Within GGA-PBE, W is found to have a VRH Poisson's ratio of 0.300, an aggregate compressional wave velocity V_P of 5.142 km/s, a polycrystalline transverse sound velocity of 2.748 km/s and a Debye temperature (elastic) of 363.1 K. As measured, it has a Poisson's ratio of 0.28 (polycrystal, 295 K), a longitudinal speed of sound of 5180 m/s (298 K, annealed), a transverse speed of sound of 2.88 km/s and a Debye temperature of 310 K (bcc, mean value).